DFT results

With DFT-PBE, we obtain for MnFeCo<sub>2</sub>Pt<sub>2</sub>Ni<sub>2</sub> (P4/mmm, #123) (+2.4% biaxial strain in the (001) plane) a D(E) averaged from about 0.4 eV below to about 0.4 eV above E<sub>F</sub> of 0.997 states/eV per atom, a spin polarization near the Fermi level of -29.13 %, a largest atomic spin magnetic moment of 3.304 μ_B, a ΔE vs. the undeformed cell of 8.632 meV/atom and an average in-plane stress (tensile positive) of 4.227 GPa.

Calculations on TaNb<sub>2</sub>N<sub>3</sub> (C2/m, #12) (at 2.5 GPa) with DFT-PBE yield a D(E) averaged from about 0.4 eV below to about 0.4 eV above E<sub>F</sub> of 0.409 states/eV per atom.

With GFN1-xTB (tight binding), we obtain for Ge<sub>4</sub>Si<sub>5</sub>C<sub>5</sub> (Cm, #8) (-3.6% uniaxial strain along [100], other dimensions held) a D(E) averaged from about 0.4 eV below to about 0.4 eV above E<sub>F</sub> of 0.114 states/eV per atom, a ΔE vs. the undeformed cell of 14.08 meV/atom and a σ (uniaxial, tension positive) of -5.884 GPa.

With DFT-PBE, we obtain for HfPb<sub>5</sub>C<sub>3</sub>Ge<sub>3</sub> (P3m1, #156) (at 8 GPa) a D(E) averaged from about 0.4 eV below to about 0.4 eV above E<sub>F</sub> of 0.415 states/eV per atom.

With DFT (LDA), we obtain for W<sub>2</sub>Ta<sub>2</sub>SeTe<sub>7</sub> (Pm, #6) a D(E) averaged from about 0.4 eV below to about 0.4 eV above E<sub>F</sub> of 0.462 states/eV per atom.

With PBE+D3(BJ), we obtain for W<sub>2</sub>MoReS<sub>8</sub> (P3m1, #156) (+2.4% uniaxial strain along [11-20]) a D(E) averaged from about 0.4 eV below to about 0.4 eV above E<sub>F</sub> of 0.256 states/eV per atom, a ΔE vs. the undeformed cell of 5.124 meV/atom and a σ (uniaxial, tension positive) of 3.712 GPa.

Calculations on face-centered cubic Ba with DFT-PBE yield a D(E) averaged from about 0.4 eV below to about 0.4 eV above E<sub>F</sub> of 1.719 states/eV per atom, a direction-averaged ω<sub>p</sub> of 2.876 eV and an orientation-averaged ρλ product of 20.46 10⁻¹⁶ Ω m².

With DFT-PBEsol, we obtain for Ti<sub>2</sub>NbVO<sub>8</sub> (Pmmm, #47) (+2% biaxial strain in the (100) plane, other dimensions held) a D(E) averaged from about 0.4 eV below to about 0.4 eV above E<sub>F</sub> of 0.417 states/eV per atom, a spin polarization near the Fermi level of 59.88 %, a largest atomic spin magnetic moment of 1.260 μ_B, a ΔE vs. the undeformed cell of 11.46 meV/atom and an average in-plane stress (tensile positive) of 8.717 GPa.

With DFT-PBEsol, we obtain for Lu<sub>2</sub>ScGa<sub>9</sub> (P-3m1, #164) (remark: doubtful) a D(E) averaged from about 0.4 eV below to about 0.4 eV above E<sub>F</sub> of 0.401 states/eV per atom.

Calculations on HfZrH<sub>4</sub> (R-3m, #166) with TPSS yield a D(E) averaged from about 0.4 eV below to about 0.4 eV above E<sub>F</sub> of 0.280 states/eV per atom.

With DFT-PBEsol, we obtain for MgNd (P4/mmm, #123) (+2% biaxial strain in the (001) plane) a D(E) averaged from about 0.4 eV below to about 0.4 eV above E<sub>F</sub> of 3.554 states/eV per atom, a largest atomic spin magnetic moment of 3.251 μ_B, a ΔE vs. the undeformed cell of 1.960 meV/atom and an average in-plane stress (tensile positive) of 0.618 GPa. In experiments on MgNd (Pm-3m), the ordered moment is 2.56 μB (for Nd, give or take 0.1, at 1.6 K, by neutron diffraction, on a powder).

Calculations on In<sub>6</sub>GaP<sub>5</sub>As<sub>2</sub> (I4mm, #107) with DFT-PBEsol (remark: doubtful: the average over energy may be far from the value at the Fermi level itself, and can even change the other way) yield a D(E) averaged from about 0.4 eV below to about 0.4 eV above E<sub>F</sub> of 0.439 states/eV per atom.

With DFT-PBEsol, we obtain for W3MoGeSi7 (Imm2) (+2.4% biaxial strain in the (001) plane) a D(E) averaged from about 0.4 eV below to about 0.4 eV above E<sub>F</sub> of 0.140 states/eV per atom and an average in-plane stress (tensile positive) of 11.14 GPa.

Calculations on ZrMoSi<sub>4</sub> (P2, #3) (-0.8% uniaxial strain along [001]) with DFT-PBEsol yield a D(E) averaged from about 0.4 eV below to about 0.4 eV above E<sub>F</sub> of 0.317 states/eV per atom.

With GFN1-xTB (tight binding), we obtain for Mo3VS8 (Imm2) (+0.5% uniaxial strain along [001]) (remark: doubtful: it relaxed to a cell whose proportions differ from the given one's by over 8%) a D(E) averaged from about 0.4 eV below to about 0.4 eV above E<sub>F</sub> of 0.463 states/eV per atom, a ΔE vs. the undeformed cell of 0.172 meV/atom and a σ (uniaxial, tension positive) of 0.588 GPa.

With optB88-vdW, we obtain for WMo3STe7 (Pm) (+6.75% shear strain between [010] and [001]) a D(E) averaged from about 0.4 eV below to about 0.4 eV above E<sub>F</sub> of 0.343 states/eV per atom, a ΔE vs. the undeformed cell of 5.515 meV/atom and a τ of 0.872 GPa.

With DFT-PBEsol, we obtain for RuMn<sub>3</sub>O<sub>8</sub> (Pm, #6) (+0.8% uniaxial strain along [100]) (remark: not the ground state; doubtful) a D(E) averaged from about 0.4 eV below to about 0.4 eV above E<sub>F</sub> of 0.257 states/eV per atom, a spin polarization near the Fermi level of 32.85 % and a largest atomic spin magnetic moment of 2.458 μ_B.

With revTPSS, we obtain for HfNb2N3 (P2/m) (at 15 GPa) a D(E) averaged from about 0.4 eV below to about 0.4 eV above E<sub>F</sub> of 0.382 states/eV per atom.

Calculations on HfTi<sub>4</sub>S<sub>3</sub>Se<sub>7</sub> (P3m1, #156) (+2.4% biaxial strain in the (0001) plane, other dimensions held) with DFT-r2SCAN yield a D(E) averaged from about 0.4 eV below to about 0.4 eV above E<sub>F</sub> of 0.184 states/eV per atom.

Calculations on RuPdSn8 (I-4c2) with vdW-DF-cx yield a D(E) averaged from about 0.4 eV below to about 0.4 eV above E<sub>F</sub> of 0.477 states/eV per atom.

With DFT-PBE, we obtain for WHfO<sub>4</sub> (P2/c, #13) (remark: doubtful: the average over energy may be far from the value at the Fermi level itself, and can even change the other way) a D(E) averaged from about 0.4 eV below to about 0.4 eV above E<sub>F</sub> of 0.228 states/eV per atom.

With DFT-r2SCAN, we obtain for Zr<sub>2</sub>Nb<sub>4</sub>C<sub>3</sub>N<sub>3</sub> (P3m1, #156) a D(E) averaged from about 0.4 eV below to about 0.4 eV above E<sub>F</sub> of 0.273 states/eV per atom.

Calculations on Ir<sub>5</sub>Sn<sub>7</sub> (I4mm, #107) with DFT-r2SCAN (remark: doubtful) yield a D(E) averaged from about 0.4 eV below to about 0.4 eV above E<sub>F</sub> of 0.308 states/eV per atom.

Calculations on L12 Fe<sub>3</sub>Ga (spins alternating (111) planes) with DFT-PBEsol yield a D(E) averaged from about 0.4 eV below to about 0.4 eV above E<sub>F</sub> of 1.097 states/eV per atom, a largest atomic spin magnetic moment of 1.694 μ_B and an E − E<sub>FM</sub> (reference started ferromagnetic) of 170.1 meV per Fe atom. Experimentally, Fe3Ga (Fm-3m) has an ordered moment of 1.7 μB (for Fe).